Compound & Symmetry & System & lab value & Functional & Remark & Result \\
\hline
tetragonal strontium aluminum tantalate & P4/mmm, no. 123 & - & - & SCAN & doubtful: it includes the strain energy of another functional's geometry & heat of formation -3.37 eV per atom \\
hexagonal La3AgGeS7 & P63, no. 173 & +1% isotropic strain within the (0001) plane & - & PBE & - & electron effective mass 1.15 m0 \\
2H delafossite silver indium oxide & - & (0001) in-plane biaxial strain of -3%, no out-of-plane cell relaxation & - & PBE & - & average nearest-neighbor distance ⟨d_NN⟩ 2.098 angstrom; shortest O–neighbor distance in the first coordination shell 2.073 angstrom; largest O–ligand distance in the first coordination shell 2.174 angstrom \\
cubic HfTiSi & F-43m, no. 216 & - & - & r2SCAN+rVV10 & doubtful: it includes the strain energy of another functional's geometry & heat of formation 0.61 eV per atom \\
AlGaCuS4 & - & sheet & - & PET-OMAD-S (machine-learned potential) & - & heat of formation -0.64 eV per atom \\
orthorhombic titanium dioxide & Pnma, no. 62 & - & - & PET-OMat-S (machine-learned potential) & - & minimum optical phonon frequency ω_min at the Γ point (imaginary modes negative) 23.50 1/cm \\
InGaAlP3 & Cm & -0.5% uniaxial strain along [010] & - & GFN1-xTB (tight binding) & - & energy difference ΔE with respect to the unstrained lattice 0.174 meV atom⁻¹; uniaxial stress (tension positive) -0.461 GPa \\
rhombohedral Hf4ZrC4N & R3m, no. 160 & - & - & MACE-MPA-0 (machine-learned potential) & - & heat of formation -1.19 eV per atom \\
monoclinic NbZr3Si2Ge2 & Pm, no. 6 & - & - & vdW-DF-cx & - & density of states within about 0.2 eV of the Fermi energy 0.430 states/eV per atom \\
orthorhombic MnFe2Ni3 & Pmma, no. 51 & uniaxial strain ε = +1.5% along [001] & - & PET-OMat-S (machine-learned potential) & - & energy difference ΔE with respect to the unstrained lattice 0.847 meV atom⁻¹; uniaxial stress (tension positive) 1.676 GPa \\
cubic ScAgO3 & Pm-3m, no. 221 & - & - & PBEsol & - & density ρ 5.451 g/cm3; average nearest-neighbor distance ⟨d_NN⟩ 2.133 angstrom; unit-cell parameter a 3.940 angstrom; average Sc-site bond length (12 nearest neighbors) 2.786 angstrom \\
hexagonal SrPtSb & P-6m2, no. 187 & +0.75% isotropic strain within the (0001) plane & - & PET-OMat-S (machine-learned potential) & without LO-TO splitting & highest Γ-point phonon frequency 167 1/cm \\
trigonal Hf2TiNb3N6 & P3m1, no. 156 & - & - & PBE & - & density of states within about 0.4 eV of the Fermi energy 0.401 states/eV per atom \\
MoReP2 & P-3m1 & - & - & SevenNet-l3i5 (machine-learned potential) & without LO-TO splitting & highest Γ-point phonon frequency 432 1/cm \\
w-boron nitride & P63mc, no. 186 & - & - & PBEsol & - & minimum optical phonon frequency ω_min at the Γ point (imaginary modes negative) 468.1 1/cm \\
monoclinic CdMnTe2 & Cm, no. 8 & - & - & LDA & - & largest local magnetic moment (spin contribution) 4.026 μ_B \\
orthorhombic Mg2ZrGeO6 & Pmm2, no. 25 & - & - & PBE+D3(BJ) & - & unit-cell parameter a 3.730 angstrom; b lattice parameter 7.273 angstrom; c 4.741 angstrom; density ρ 3.983 g/cm3; average nearest-neighbor distance ⟨d_NN⟩ 1.906 angstrom \\
YSi2VO8 & I-4m2 & - & - & SevenNet-l3i5 (machine-learned potential) & - & minimum optical phonon frequency ω_min at the Γ point (imaginary modes negative) -261.3 1/cm \\
orthorhombic Cs2Sn2Br3I3 & Pmmm, no. 47 & +0.75% isotropic strain within the (001) plane & unstrained Cs2Sn2Br3I3 (alloy, Pm-3m): band gap 1.56 eV (diffuse reflectance) & PBE & - & computed lowest direct band-gap energy E_dir 0.520 eV \\
rhombohedral LiNb2AgO6 & R32, no. 155 & uniaxial strain ε = -1% along [0001] & - & PBE & - & mean atomic volume 11.7 Å^3/atom \\
beta-Cu2HgI4 & I-42m & +1.2% biaxial strain in the (100) plane & - & GFN1-xTB (tight binding) & - & direction-averaged hole mass m_h (harmonic mean) 1.425 m0; energy difference ΔE with respect to the unstrained lattice 0.857 meV atom⁻¹; average in-plane stress (tensile positive) 0.336 GPa \\
monoclinic Cu2In3 & C2/m, no. 12 & - & - & LDA & doubtful: it includes the strain energy of another functional's geometry & heat of formation 0.20 eV per atom \\
trigonal Cd2SeTe & P3m1, no. 156 & -1.5% isotropic strain within the (0001) plane & - & PET-OMat-S (machine-learned potential) & without LO-TO splitting & highest Γ-point phonon frequency 165 1/cm \\
tetragonal ThPt2Ge2 & P4/nmm, no. 129 & +1% isotropic strain within the (001) plane & - & r2SCAN & - & density of states within about 0.2 eV of the Fermi energy 0.368 states/eV per atom; average in-plane stress (tensile positive) 1.634 GPa \\
In4TeSeS2 & P3m1 & - & - & PBE+D3(BJ) & - & heat of formation -0.45 eV per atom \\
orthorhombic Cd2SSe & I212121, no. 24 & - & - & PBEsol & - & direction-averaged hole mass m_h (harmonic mean) 0.199 m0 \\
InGaAl2Sb4 & P1 & Cm order with 46% unlike pairs & - & PET-MAD-S 1.6 (machine-learned potential) & - & mean atomic volume 30.6 Å^3/atom \\
orthorhombic Al2B2N3P & Pmm2, no. 25 & under 2 GPa & - & LDA & - & computed lowest direct band-gap energy E_dir 1.921 eV \\
V2O5 & I4/mmm & - & V2O5 (orthorhombic, Pmmn): density 3.35 g/cm³ & PBE & - & density ρ 2.763 g/cm3; average nearest-neighbor distance ⟨d_NN⟩ 1.792 angstrom; unit-cell parameter a 4.980 angstrom; c 8.815 angstrom; average V-site bond length (5 nearest neighbors) 1.805 angstrom \\
β-nickel monoaluminide & - & uniaxial strain ε = -2% along [111] & unstrained NiAl (Pm-3m): volume 11.96 Å³/atom (diffraction) & PW91 & - & mean atomic volume 12.0 Å^3/atom \\
rhombohedral MgHgS2 & R3m, no. 160 & -3.6% isotropic strain within the (0001) plane & - & LDA & - & energy difference ΔE with respect to the unstrained lattice 19.71 meV atom⁻¹; average in-plane stress (tensile positive) -3.680 GPa \\
monoclinic Na2Cu4S3 & C2/m, no. 12 & -1.2% isotropic strain within the (010) plane & unstrained Na2Cu4S3 (C2/m): volume 16.50 Å³/atom (diffraction) & PBEsol & - & mean atomic volume 15.8 Å^3/atom \\